Simulation summary

| compound | space group | case | theory | remark | result | experimental value |
|---|---|---|---|---|---|---|
| tetrapalladium sulfide (Pd4S) | No. 114 | (0 0 1) surface, 11.1 Å film | r²SCAN | - | surface energy 1.38 J/m² | - |
| CNNb2 | No. 164 | neutral C vacancy defect (Vac_C), under +2% of biaxial strain in the (0001) plane, 36-atom cell | GGA-PBEsol | - | density of states within about 0.4 eV of the Fermi level 0.448 states/eV per atom | - |
| S3SeSn2 | No. 6 | 2D sheet, 3 layers | LDA | doubtful: it includes the strain energy of another functional's geometry | cleavage energy 0.18 J/m² | - |
| Al2RhRu | No. 123 | neutral Ru vacancy defect (Vac_Ru), 32-atom cell, from the pure elements | revTPSS | doubtful: it includes the strain energy of another functional's geometry | formation energy 2.09 eV | - |
| In3BN4 | P-43m | - | PET-OMAD-S (machine-learned potential) | - | shear modulus (Hill average) 85.62 GPa; Young's modulus (Hill average) 220.0 GPa; highest zone-centre vibration of the computed cell 685.9 cm⁻¹; energy of mixing from BN and InN in the F-43m structure 280.7 meV/atom | - |
| copper aluminum ditelluride (CuAlTe2) | No. 166 | (11-20) surface, 4.0 Å film | PET-MAD-S 1.6 (machine-learned potential) | - | surface energy 0.05 J/m² | - |
| Al5As5GaP | No. 156 | neutral antisite P on the Al sublattice (P_Al) (site 2 of 5), 36-atom cell, from the pure elements | SevenNet-l3i5 (machine-learned potential) | - | formation energy 1.07 eV | - |
| tetragonal zirconia(1 0 0) slab | - | 10.8 Å film | LAK | - | electron affinity 2.08 eV | ZrO2 (phase not stated): electron affinity 2.4 eV |
| InS2Se2Ta | No. 14 | As substitutional on S (As_S), 25% As | GGA-PBEsol | doubtful: the average over energy may be far from the value at the Fermi level itself, and can even change the other way | density of states within about 0.4 eV of the Fermi level 0.350 states/eV per atom | - |
| CHf3N2 | No. 69 | - | WC | - | density of states within about 0.4 eV of the Fermi level 0.226 states/eV per atom | - |
| BST50 (BaSrTi2O6) | No. 160 | Zr substitutional on Ti (Zr_Ti) (site 1 of 2), 1 in 6 | GGA-PBE | - | calculated widest gap near the Fermi level 2.021 eV; calculated gap between filled and empty levels 2.021 eV | Ba0.5Sr0.5TiO3 (alloy, Pm-3m): optical gap 3.96 eV (film) |
| N5Ti4Zr(1 0 0) slab | No. 12 | 4.4 Å film | GGA-PBEsol | - | calculated band gap 0.00 eV | - |
| Ge2MoSi4W2 | No. 42 | vanadium substitutional on W (next to 2 Ge and 8 Si), 1 in 6 | r2SCAN+SOC | - | density of states within about 0.4 eV of the Fermi level 0.209 states/eV per atom | - |
| GeSnO4 | Cmmm | - | r²SCAN | - | lattice constant a 6.437 Å; lattice constant b 6.551 Å; lattice constant c 3.050 Å | - |
| LiSc | No. 129 | - | r²SCAN | doubtful: it includes the strain energy of another functional's geometry | formation energy 0.08 eV per atom | - |
| α-PbO2-type SnO2 | Pbcn | (001) surface, 7.9 Å film | GGA-PBE | - | electron affinity 6.47 eV | SnO2 (phase not stated): electron affinity 4.3 eV (conduction band minimum relative to vacuum) |
| GeSiW | No. 12 | - | GGA-PBE | - | density of states within about 0.2 eV of the Fermi level 0.163 states/eV per atom | - |
| CdO6Sn2Zn | No. 146 | - | SevenNet-0 (machine-learned potential) | - | formation energy -1.50 eV per atom | - |
| S7Se3Sn5 | No. 156 | - | PET-OMat-S+D3(BJ) (machine-learned potential) | - | elastic constant C44 7.83 GPa; Poisson's ratio (Hill average) 0.268 | - |
| AlGaInN3 | No. 8 | neutral N vacancy defect (Vac_N) (next to 1 Al, 2 Ga and 1 In), 36-atom cell | GGA-PBE | - | mean outward shift of the defect site's first shell of neighbours 0.101 Å; largest shift of a host atom 0.733 Å | - |
| magnesium (Mg) | No. 225 | (0 0 1) surface, 15.8 Å film | PET-OMAD-S (machine-learned potential) | - | surface energy 0.74 J/m² | Mg (P63/mmc): mean surface energy 0.79 J/m² |
| IGZO (InGaZnO4) | No. 160 | neutral O self-interstitial (O_i), 28-atom cell | HSE06@PBE | - | calculated widest gap near the Fermi level 2.380 eV; calculated gap between filled and empty levels 2.380 eV | undoped InGaZnO4 (R-3m): band gap 3.27 eV (powder, optical gap) |
| NbS8TaW2 | No. 25 | - | PBE+D3(BJ) | - | lattice constant a 3.231 Å; lattice constant b 11.96 Å; lattice constant c 5.608 Å | - |
| H3NaO5S | No. 9 | - | r²SCAN | - | lattice constant a 7.777 Å; lattice constant b 7.725 Å; lattice constant c 7.970 Å; density 2.153 g/cm³; mean distance to the nearest neighbour 1.309 Å; β of the conventional cell 117.2 ° | a = 7.799, b = 7.79, c = 8.23 Å (on the paper's own axes), density 2.103 g/cm³ (matteuccite) |
| HfMn4Zr | No. 186 | - | GGA-PBEsol | - | density 9.926 g/cm³; mean distance to the nearest neighbour 2.543 Å; lattice constant a 4.844 Å; lattice constant c 8.059 Å; mean distance from Zr to its 16 nearest neighbours 2.887 Å; mean distance from Hf to its 16 nearest neighbours 2.887 Å | - |
| CoF2 | P42/mnm | under -1.6% of biaxial strain in the (001) plane | PBE0 | - | calculated widest gap near the Fermi level 5.669 eV; calculated gap between filled and empty levels 5.669 eV; largest spin moment on one atom 2.624 μB | unstrained CoF2 (P42/mnm): ordered moment 2.57 μB (for Co, at a low temperature) |
| Al2AsBP2(1 0 0) slab | No. 44 | 3.7 Å film | PBE+D3(BJ) | - | ionization potential 5.73 eV | - |
| AuCu3-type In3Y(1 1 1) slab | No. 221 | 7.9 Å film | GGA-PBEsol | - | surface energy 0.87 J/m² | - |
| tricopper silicide (Cu3Si) | - | slab cut parallel to the (100) plane, about 7 Å thick, with Au for the outermost Cu | GGA-PBEsol | - | density of states within about 0.2 eV of the Fermi level 0.348 states/eV per atom | - |
| face-centered cubic palladium | - | Al at a substitutional site (Al_Pd), 1 in 27 | r²SCAN | - | density of states within about 0.4 eV of the Fermi level 1.462 states/eV per atom | - |
| Y5InN6 | C2/m | - | PW91 | doubtful: it includes the strain energy of another functional's geometry | formation energy -1.43 eV per atom | - |
| Ag10PS8Sb | No. 8 | - | SevenNet-0 (machine-learned potential) | - | transverse speed of sound in a polycrystal 1.056 km/s; elastic Debye temperature 125.3 K | - |